DFT results

When HgMg3S3Se (space group P3m1) is calculated with PET-OMAD-S (machine-learned potential), the volume is 24.1 Å³/atom.

We ran LDA on SnGeC2 (space group Cm) and found that its volume is 13.5 Å³/atom.

We ran PET-OMat-S (machine-learned potential) on rutile HfO₂ and found that its volume is 12.7 Å³/atom. Measurements on HfO2 (P21/c) find a volume of 11.53 Å³/atom (diffraction).

We ran PBE+D3(BJ) on GaIn₂S₄ (space group P3m1, #156) and found that its volume is 23.9 Å³/atom.

When InNaSeTe (space group C2/m, #12) is calculated with PET-OMAD-S (machine-learned potential), the volume is 27.5 Å³/atom.

We ran LDA on YLaO₃ (space group P2₁/m, #11) and found that its volume is 14.2 Å³/atom.

When ScSbSeTe₂ (space group R3m, #160) is calculated with r²SCAN+D3(BJ), the volume is 29.2 Å³/atom.

When MgZn2O3 (space group Imm2) is calculated with PBE, the volume is 12.3 Å³/atom.